According to DFT (PBEsol), KMg4SbBi2 [P4/mmm] (+2.4% uniaxial strain along [001], other dimensions held) has a lowest optical-branch frequency at the BZ center (negative for an imaginary mode) of 40.58 cm⁻¹. At the DFT (r2SCAN) level, LiLaSe2 [R-3m, no. 166] shows a direction-averaged hole mass m$_{h}$ (harmonic mean) of 0.894 m_e. According to DFT (r2SCAN), body-centered cubic Li has a cell parameter a of 3.478 Å, a ρ of 0.548 g/cm³, an average nearest-neighbor distance of 3.012 Å and an avg. distance from Li to its 8 NNs of 3.012 Å. In the lab, Li (Im-3m) shows a = 3.509 Å (bcc, 293 K) and a density of 0.534 g/cm³ (bc cubic, 293 K). According to optB86b-vdW, HfZrCSb [P-6m2] has a density of electronic states g(E) within roughly 0.2 eV on either side of the Fermi level of 0.483 states/eV per atom. According to DFT (PBEsol), LiZnSBr [P3m1] (in the LiCdSBr lattice) (remark: without LO-TO splitting) has a maximum zone-center phonon frequency (no LO-TO splitting) of 308 cm⁻¹. At the MS-B86bl level, intermetallic TaW [Cmmm] shows a volume per atom of 16.6 Å³/atom. At the WC level, Ca$_{2}$TeCl$_{2}$ [P-3m1] shows an electron effective mass of 0.52 m_e. At the PBEsol+U level, BaSiN$_{2}$ [I-42d] shows a volume per atom of 14.2 Å³/atom. Experiment gives BaSiN2 (Cmce) a volume of 15.09 Å³/atom (150 K, diffraction). According to EAM (force field), intermetallic MgFePt$_{2}$ [P4/mmm] (+1% biaxial (001) strain at constant perpendicular cell length) (remark: doubtful: it relaxed to a cell whose proportions differ from the given one's by over 8%) has an E(ε) − E(0) of 2.535 meV atom⁻¹ and an average in-plane stress (tensile positive) of 2.563 GPa. According to rVV10, 2H-WSe$_{2}$ has a lowest optical-branch frequency at the BZ center (negative for an imaginary mode) of 20.92 cm⁻¹. At the rev-vdW-DF2 level, SiSbH [P3m1] shows a direction-averaged hole mass m$_{h}$ (harmonic mean) of 0.220 m_e, a Hill shear modulus of 15.53 GPa, a VRH Young's modulus of 37.29 GPa, an elastic constant C$_{11}$ of 85.34 GPa and an elastic constant C$_{12}$ of 19.66 GPa. At the HSE06+D3(BJ) level, Br2ICl [C2/m] (remark: doubtful: it relaxed to a cell whose proportions differ from the given one's by over 8%) shows a volume per atom of 32.1 Å³/atom. At the DFT (PBEsol) level, Al$_{6}$N$_{5}$As [P31m] shows a Hill shear modulus of 93.13 GPa, a VRH Young's modulus of 235.4 GPa, an elastic constant C$_{11}$ of 298.2 GPa, an elastic constant C$_{12}$ of 114.6 GPa and an elastic constant C$_{13}$ of 86.65 GPa. At the DFT (LDA) level, CuAlSnSe$_{4}$ (copper aluminum tin selenide) [I-4] (+1% (001) biaxial strain) shows a volume per atom of 23.8 Å³/atom. According to CHGNet 0.3.0 (machine-learned potential), Co$_{3}$Al$_{2}$Ge$_{2}$ (cobalt aluminum germanide) [Immm] (-0.5% (100) biaxial strain) has a volume per atom of 13.0 Å³/atom. According to DFT (r2SCAN), LiLa$_{2}$C$_{3}$O$_{9}$F [P-6m2] has a relative permittivity ε$_{r}$ (electronic contribution, averaged over directions) of 3.019, a static refractive index n(0) averaged over directions of 1.738 and a birefringence n$_{∥}$ − n$_{⊥}$ relative to the optic axis of -0.169.